Computed values

r2SCAN+rVV10 gives ErFeRu intermetallic (Imma, orthorhombic) (remark: 4f moments left out) a max. atomic moment of 2.78 Bohr magnetons, a μ_0M_s of 0.63 T, a magnitude of the spin polarisation P at the Fermi energy of 6 % and an energy advantage of parallel spin alignment over the best alternative arrangement of 14 meV per magnetic atom.
r2SCAN+rVV10 gives BiMoO4 (Pnna) (remark: the magnetic order is undecided) a max. atomic moment of 0.47 Bohr magnetons, a μ_0M_s of 0.13 T, a magnitude of the spin polarisation P at the Fermi energy of 75 % and an energy advantage of parallel spin alignment over the best alternative arrangement of 2 meV per magnetic atom.
r2SCAN+U predicts that popovite (As₂Cu₅O₁₀) has a max. atomic moment of 0.72 Bohr magnetons, a μ_0M_s of 0.00 T and an energy advantage of parallel spin alignment over the best alternative arrangement of -19 meV per magnetic atom.
DFT-r2SCAN gives FeCo₂Al₄ intermetallic (I4/mmm, tetragonal) a max. atomic moment of 1.49 Bohr magnetons, a μ_0M_s of 0.03 T and a magnitude of the spin polarisation P at the Fermi energy of 48 %.
r2SCAN+U gives Fe₄O₃₂P₈SnZn₇ (P1, triclinic) (remark: the magnetic order is undecided) a max. atomic moment of 3.53 Bohr magnetons, a μ_0M_s of 0.29 T and an energy advantage of parallel spin alignment over the best alternative arrangement of -1 meV per magnetic atom.
DFT-r2SCAN predicts that F₄₈In₈P₇Ru (P1̄, triclinic) (remark: the magnetic order is undecided) has a max. atomic moment of 1.54 Bohr magnetons, a μ_0M_s of 0.04 T and an energy advantage of parallel spin alignment over the best alternative arrangement of 0.0 meV per magnetic atom.
DFT-r2SCAN predicts that plutonium indium nitride (Pu₃InN) (Pm3̄m, cubic) has a max. atomic moment of 4.54 Bohr magnetons, a μ_0M_s of 1.61 T, a magnitude of the spin polarisation P at the Fermi energy of 93 % and an energy advantage of parallel spin alignment over the best alternative arrangement of 52 meV per magnetic atom.
r2SCAN+U predicts that NiSb2O6 (P42/mnm) has a max. atomic moment of 1.71 Bohr magnetons, a μ_0M_s of 0.00 T and an energy advantage of parallel spin alignment over the best alternative arrangement of -6 meV per magnetic atom. In experiments on it, the ordered moment is 1.6 μB (for Ni, 1.5 K, neutron powder diffraction).
DFT-r2SCAN predicts that magnesium indium ruthenium oxide (MgIn₃Ru₄O₁₆) (P2, monoclinic) has a max. atomic moment of 1.29 Bohr magnetons, a μ_0M_s of 0.00 T, a magnitude of the spin polarisation P at the Fermi energy of 0.00 % and an energy advantage of parallel spin alignment over the best alternative arrangement of -57 meV per magnetic atom.
DFT-r2SCAN gives Co₇Pt intermetallic (P6̄m2, hexagonal) a max. atomic moment of 1.99 Bohr magnetons, a μ_0M_s of 1.68 T, a magnitude of the spin polarisation P at the Fermi energy of 64 % and an energy advantage of parallel spin alignment over the best alternative arrangement of 150 meV per magnetic atom.
DFT-r2SCAN gives LaGd7Ga8O24 (Cm) (remark: the magnetic order is undecided) a max. atomic moment of 6.87 Bohr magnetons, a μ_0M_s of 0.18 T and an energy advantage of parallel spin alignment over the best alternative arrangement of -1 meV per magnetic atom.
DFT-r2SCAN gives titanium technetium sulfide (Ti₁₅TcS₃₂) (Cm, monoclinic) a max. atomic moment of 1.82 Bohr magnetons, a μ_0M_s of 0.00 T and an energy advantage of parallel spin alignment over the best alternative arrangement of -6 meV per magnetic atom.
r2SCAN+U predicts that Ca4MnO5 (I4/m) has a max. atomic moment of 4.33 Bohr magnetons, a μ_0M_s of 0.00 T and an energy advantage of parallel spin alignment over the best alternative arrangement of -10 meV per magnetic atom.
r2SCAN+U gives strontium magnesium vanadium oxide (Sr₃MgV₁₂O₃₂) (C2/m, monoclinic) (remark: the magnetic order is undecided) a max. atomic moment of 0.77 Bohr magnetons, a μ_0M_s of 0.07 T and an energy advantage of parallel spin alignment over the best alternative arrangement of 0.0 meV per magnetic atom.
DFT-r2SCAN gives MnTaO4 (I41md) a max. atomic moment of 3.32 Bohr magnetons, a μ_0M_s of 0.70 T and an energy advantage of parallel spin alignment over the best alternative arrangement of 11 meV per magnetic atom.
DFT-r2SCAN predicts that CaGe₈Mn₄O₄S₂₄Sr₇ (Cm, monoclinic) has a max. atomic moment of 4.18 Bohr magnetons, a μ_0M_s of 0.00 T and an energy advantage of parallel spin alignment over the best alternative arrangement of -13 meV per magnetic atom.
r2SCAN+rVV10 gives scandium tin oxide (Sc₆Sn₂O) (P3̄m1, trigonal) (remark: the magnetic order is undecided) a max. atomic moment of 0.35 Bohr magnetons, a μ_0M_s of 0.31 T, a magnitude of the spin polarisation P at the Fermi energy of 4 % and an energy advantage of parallel spin alignment over the best alternative arrangement of 2 meV per magnetic atom.
DFT-r2SCAN predicts that Nd5Ga3 (I4/mcm) (remark: 4f moments left out; the magnetic order is undecided) has a max. atomic moment of 0.11 Bohr magnetons, a μ_0M_s of 0.06 T, a magnitude of the spin polarisation P at the Fermi energy of 6 % and an energy advantage of parallel spin alignment over the best alternative arrangement of 4 meV per magnetic atom.
DFT-r2SCAN predicts that EuH (Fm-3m) has a max. atomic moment of 6.85 Bohr magnetons, a μ_0M_s of 2.58 T, a magnitude of the spin polarisation P at the Fermi energy of 58 % and an energy advantage of parallel spin alignment over the best alternative arrangement of 44 meV per magnetic atom.
DFT-r2SCAN gives VIr2Al8 (C2/m) a max. atomic moment of 1.14 Bohr magnetons, a μ_0M_s of 0.00 T, a magnitude of the spin polarisation P at the Fermi energy of 0.00 % and an energy advantage of parallel spin alignment over the best alternative arrangement of -28.8 meV per magnetic atom.
DFT-r2SCAN predicts that PmMn2O6 (P-31m) (remark: 4f moments left out) has a max. atomic moment of 2.26 Bohr magnetons, a μ_0M_s of 0.55 T, a magnitude of the spin polarisation P at the Fermi energy of 100 % and an energy advantage of parallel spin alignment over the best alternative arrangement of 10 meV per magnetic atom.
DFT-r2SCAN gives La4SiO2 (R-3m) (remark: the magnetic order is undecided) a max. atomic moment of 0.10 Bohr magnetons, a μ_0M_s of 0.07 T and a magnitude of the spin polarisation P at the Fermi energy of 3 %.
r2SCAN+U predicts that MnO₆Si₂Zn (P2₁/c, monoclinic) (remark: the magnetic order is undecided) has a max. atomic moment of 4.15 Bohr magnetons, a μ_0M_s of 0.00 T and an energy advantage of parallel spin alignment over the best alternative arrangement of -1 meV per magnetic atom.
DFT-r2SCAN gives VFeCoGa (F-43m) a max. atomic moment of 1.79 Bohr magnetons, a μ_0M_s of 0.00 T and a magnitude of the spin polarisation P at the Fermi energy of 0.00 %.
DFT-HSE06 predicts that MnRh2O4 (Fd-3m) has a max. atomic moment of 4.07 Bohr magnetons, a μ_0M_s of 0.00 T and an energy advantage of parallel spin alignment over the best alternative arrangement of -10 meV per magnetic atom.
HSEsol gives calcium silver indium telluride (Ca₇Ag₁₆InTe₁₆) (P3̄m1, trigonal) a max. atomic moment of 0.12 Bohr magnetons and a μ_0M_s of 0.01 T.
r2SCAN+U gives 6H-CsF₃Mn a max. atomic moment of 4.29 Bohr magnetons, a μ_0M_s of 0.00 T and an energy advantage of parallel spin alignment over the best alternative arrangement of -18 meV per magnetic atom. Experiment gives CsF3Mn (Pm-3m) an ordered moment of 4.77 μB (for Mn, 10 K, neutron powder diffraction).
DFT-r2SCAN predicts that GdFeO3-type O₃TbTi (remark: 4f moments left out) has a max. atomic moment of 0.65 Bohr magnetons, a μ_0M_s of 0.20 T and an energy advantage of parallel spin alignment over the best alternative arrangement of 9.7 meV per magnetic atom. Measurements on O3TbTi (phase not stated) find an ordered moment of 8.1 μB (powder, for Tb, 10 K, canted, 36 deg from [100], neutron diffraction).
r2SCAN+U gives titanium niobium vanadium oxide (Ti₇NbV₁₆O₃₂) (I4̄2m, tetragonal) a max. atomic moment of 2.14 Bohr magnetons, a μ_0M_s of 0.02 T and an energy advantage of parallel spin alignment over the best alternative arrangement of -205 meV per magnetic atom.
DFT-r2SCAN gives molybdenum chromium phosphide (MoCrP₂) (P6₃/mmc, hexagonal) a max. atomic moment of 2.51 Bohr magnetons, a μ_0M_s of 0.00 T, a magnitude of the spin polarisation P at the Fermi energy of 0.00 % and an energy advantage of parallel spin alignment over the best alternative arrangement of -178 meV per magnetic atom.
r2SCAN+U gives YCrO4 (I41/amd) a max. atomic moment of 0.80 Bohr magnetons, a μ_0M_s of 0.15 T and an energy advantage of parallel spin alignment over the best alternative arrangement of 5 meV per magnetic atom.
r2SCAN+U predicts that Ga8CrV7O24 (P-3m1) (remark: the magnetic order is undecided) has a max. atomic moment of 2.55 Bohr magnetons, a μ_0M_s of 0.48 T and an energy advantage of parallel spin alignment over the best alternative arrangement of 0.0 meV per magnetic atom.